Pb₄HgS₃Se₂ (space group I4mm) | MACE-MPA-0 (machine-learned potential) | volume per atom 27.6 Å³ per atom
In₃Al₂AsN₂P₂ (space group Cm) | vdW-DF-cx | volume per atom 19.6 Å³ per atom
Ba₂AgPO₆ (space group I4/m) | SevenNet-l3i5 (machine-learned potential) (remark: doubtful: it relaxed to a cell whose proportions differ from the given one's by over 8%) | volume per atom 13.3 Å³ per atom
antifluorite magnesium germanide (space group Fm3̄m) | r2SCAN+D3(BJ) | volume per atom 21.1 Å³ per atom
Mg₂Pd₃Sn (space group P3̄m1) | PET-OMat-S (machine-learned potential) | volume per atom 16.9 Å³ per atom
TaPtAl (space group F4̄3m), under uniaxial strain of -1.2% in the [110] direction | LDA | volume per atom 17.6 Å³ per atom
Ti5Ga (space group Cmmm), +2% uniaxial strain along [001] | SevenNet-0 (machine-learned potential) (remark: doubtful: it relaxed to a cell whose proportions differ from the given one's by over 8%) | volume per atom 16.7 Å³ per atom
In2AlN3 (space group P3m1) | PBEsol+D3(BJ) | volume per atom 13.4 Å³ per atom
δ-AuSn (space group P6₃/mmc), under uniaxial strain of +1% in the [11̄00] direction | r²SCAN | volume per atom 23.0 Å³ per atom; vs experimental value: unstrained AuSn (P63/mmc): volume = 22.35 Å³/atom (diffraction)
CdLa₃O (space group Pm3̄m) | GGA-PBEsol | volume per atom 25.1 Å³ per atom
Y₂IrPdC (space group P4/mmm) | r²SCAN | volume per atom 18.9 Å³ per atom
Sn₃Pb₂Si₃ (space group Amm2) | r2SCAN+SOC | volume per atom 30.3 Å³ per atom
In₂Ga₃N₃As₂ (space group R3m) | r²SCAN | volume per atom 17.3 Å³ per atom
Sn₃GeO₈ (space group P4̄m2) | GGA-PBEsol | volume per atom 13.0 Å³ per atom
Li (space group Im-3m), -1.2% uniaxial strain along [001] | HISS | volume per atom 21.4 Å³ per atom; vs experimental value: unstrained Li (Im-3m): volume = 21.05 Å³/atom (20 K, diffraction)
BaCd2AgGe (space group I4mm) | r²SCAN | volume per atom 25.4 Å³ per atom